Simulation summary

When cubic tin dioxide (Fd-3m, #227) is calculated with GGA-PBEsol, the mean atomic volume is 14.9 Å3/atom. Experiment gives SnO2 (P42/mnm) a volume of 11.91 Å³/atom (diffraction).

When Nb6Fe7 (R-3m) (at 8 GPa) is calculated with HSE06 hybrid DFT, the net magnetization is 1.23 μB per atom.

We ran OFR2 on rhombohedral Al4Cu2Fe (R3m, #160) (remark: doubtful: it includes the strain energy of another functional's geometry) and found that its formation energy from the elements is -0.24 eV/atom.

We ran HSE06 hybrid DFT on hexagonal FeTa6P2 (P-62m, #189) and found that its formation energy from the elements is -0.42 eV/atom.

When Ca2NbN3 (C2/c) (-2% biaxial strain in the (010) plane) is calculated with PBEsol+DMFT, the largest long-lived d-shell local moment in the paramagnetic state is 0.000 μB and the largest instantaneous d-shell magnetic moment is 1.577 μB.

When hexagonal CdNiLa (P-62m, #189) is calculated with vdW-DF2, the mean density of states in a window of roughly ±0.2 eV centred on EF is 0.826 states/eV per atom.

When monoclinic ordered Sr0.2Ca0.8O (C2/m, #12) is calculated with BEEF-vdW (remark: doubtful: it includes the strain energy of another functional's geometry), the formation energy from the elements is -2.99 eV/atom.

When monoclinic InWOCl4 (C2/m, #12) is calculated with DFT-LDA, the theoretical bandgap energy is 0.00 eV.

When rhombohedral NbSi6C3Ge4 (R3m, #160) is calculated with PET-MAD-S 1.6 (machine-learned potential), the modulus of rigidity (Hill average) is 51.01 GPa, the Hill Young's modulus EH is 133.0 GPa, the elastic modulus C11 is 173.8 GPa, the elastic modulus C12 is 63.98 GPa, the elastic modulus C13 is 75.72 GPa and the elastic modulus C33 is 255.1 GPa.

We ran r2SCAN meta-GGA on cubic AsTe (Fm-3m, #225) and found that its mean density of states in a window of roughly ±0.2 eV centred on EF is 0.480 states/eV per atom and its avg. Fermi velocity vF is 15.95 10⁵ m/s.

We ran GAM on tetragonal Zn4HgSSe4 (I-4m2, #119) and found that its mh* (harmonic average over directions) is 0.222 m_0.

When alpha-PtTi (+2% biaxial strain in the (100) plane) is calculated with GGA-PBEsol, the mean atomic volume is 15.4 Å3/atom. When unstrained PtTi (Pm-3m) is measured, the volume is 16.26 Å³/atom (diffraction).

We ran r2SCAN meta-GGA on BaTi2O5 (C2/m) (at 8 GPa) and found that its longest O–neighbour distance in the first coordination sphere is 2.128 Å and its change in cell volume is -5.129 %.

We ran PBEsol+DMFT on Mn13CoIr2 (P4/mmm) and found that its largest long-lived d-shell local moment in the paramagnetic state is 1.048 μB, its largest instantaneous d-shell magnetic moment is 2.310 μB and its mass enhancement m*/m is 2.179.

We ran r2SCAN meta-GGA on tetragonal In2CuAgS4 (I-42m, #121) and found that its photon energy at which the absorption coefficient reaches 10 μm⁻¹ is 1.960 eV, its 589 nm reflectivity is 24.37 %, its n at 589 nm is 2.803, its Im(ñ) at 589 nm is 0.601, its n at 193 nm is 2.319 and its Im(ñ) at 193 nm is 1.659.

When orthorhombic Hg3Mg2Se4Te (Imm2, #44) is calculated with HSE06 hybrid DFT, the formation energy from the elements is -0.70 eV/atom.

We ran BEEF-vdW on orthorhombic Sn4Ca2Ba (Immm, #71) and found that its mean density of states in a window of roughly ±0.2 eV centred on EF is 0.491 states/eV per atom.

When triclinic C14H12N2Se4 (P-1, #2) (at 2 GPa) is calculated with rVV10, the mean atomic volume is 10.7 Å3/atom.

We ran HSE06 hybrid DFT on Pb2FeMoO6 (P4/mmm) (remark: doubtful) and found that its net magnetization is 0.40 μB per atom.

When tetragonal Al4InP4As (I-4, #82) is calculated with MACE-MPA-0 (machine-learned potential), the elastic modulus C44 is 56.21 GPa, the Poisson's ratio (Hill) is 0.301, the empirically estimated Vickers hardness is 6.234 GPa, the longitudinal wave speed cL in a polycrystal is 6.791 km s⁻¹, the polycrystalline shear wave velocity is 3.624 km s⁻¹ and the Debye temperature from elastic constants is 428.4 K.

When trigonal Hf3SSe2Te3 (P3m1, #156) is calculated with r2SCAN+rVV10, the a-axis length is 3.831 Å, the c lattice constant is 19.41 Å, the D_calc is 7.461 g/cm3, the ⟨dNN⟩ is 2.734 Å, the minimum first-shell distance around Hf is 2.547 Å and the longest Hf–neighbour distance in the first coordination sphere is 2.857 Å.

We ran DD-r2SCANH on β-indium monoselenide (-1% uniaxial strain along [0001]) and found that its theoretical direct band gap is 1.465 eV. As measured, InSe (P63/mmc) has a band gap of 1.34 eV (as the energy of the lowest free exciton, at 17 K, by optical absorption, on a single crystal).

When monoclinic Ca5BaO6 (C2/m, #12) (+3% biaxial strain in the (001) plane) is calculated with rigid-ion Morse (force field), the mean atomic volume is 15.1 Å3/atom.

We ran DD-PBE0 on beta-acetonitrile (C2H3N) (at 2 GPa) and found that its theoretical bandgap energy is 9.90 eV.